monoclinic CuSn2As3 (Cc), applied [100]–[010] shear of +4.5%; PET-OMAD-S (machine-learned potential); strain energy: 4.115 meV per atom; shear stress: 1.162 GPa
MgLi2SiS4 (I-42m); LDA; formation enthalpy: -1.36 eV/atom
Mg3HgS4 (P-43m); GGA-PBEsol (remark: without LO-TO splitting); highest optical phonon frequency at Γ: 345 1/cm
NaCrF6 (Fm-3m); PET-OMat-S (machine-learned potential); G_Hill: 9.77 GPa; E_VRH: 25.58 GPa; c11: 52.65 GPa; c12: 7.26 GPa; c44: 5.10 GPa; ν_VRH: 0.310
rhombohedral CdZn4Se4Te (R3m); HSE; lattice constant a: 4.134 Å; c-axis lattice parameter: 51.33 Å; crystal density: 5.361 g/cm3; nearest-neighbor distance averaged over all atoms: 2.510 Å; smallest first-neighbour distance of selenium: 2.467 Å; first-shell Se bond distance (max.): 2.633 Å
monoclinic C6Cl2N4S2 (P21/c); r2SCAN+D3(BJ)-ATM; average electron effective mass: 1.93 m_e
rhombohedral bismuth iron oxide (R3c), applied [0001]–[11-20] shear of +3.6%; r2SCAN+rVV10 (remark: doubtful); hole eff. mass (directional harmonic avg.): 1.710 m_e
RbNiF6 (R-3m); r²SCAN; near-Fermi-level density of states (DOS, window half-width ≈ 0.2 eV): 0.668 states/eV per atom; electron spin polarization in an energy window around EF: -99.59 %; maximum atom-resolved spin moment: 0.250 μB
rhombohedral SnGeSeTe (R-3m), ordered, space group R-3m, 12% unlike pairs; PET-MAD-S 1.6 (machine-learned potential); volume per atom: 27.1 Å3/atom
monoclinic Co7Ni3 (C2/m); GGA-PBEsol; lowest ω_opt(Γ) (< 0 if imaginary): 136.9 1/cm
triclinic C9H6FNO3S (P-1); rVV10; calculated VBM–CBM gap: 2.91 eV
fct CoPt, applied [100]–[001] shear of +1.12%; LDA; near-Fermi-level density of states (DOS, window half-width ≈ 0.2 eV): 1.185 states/eV per atom; average Fermi velocity: 3.784 10⁵ m/s; electron spin polarization in an energy window around EF: -50.75 %; maximum atom-resolved spin moment: 1.666 μB; strain energy: 0.797 meV per atom; shear stress: 1.787 GPa; vs experimental value: CoPt (P4/mmm): ordered moment 1.7 μB (for Co, on a powder)